Computed values

When tetragonal GaAgS2 is calculated with r2SCANh, the volume per atom is 21.5 Å3/atom. In the lab, GaAgS2 (I-42d) shows a volume of 21.30 Å³/atom (diffraction).

When the (131) surface of Mo3C2 [C2/m] is calculated with LDA, the surface formation energy is 2.13 J m-2.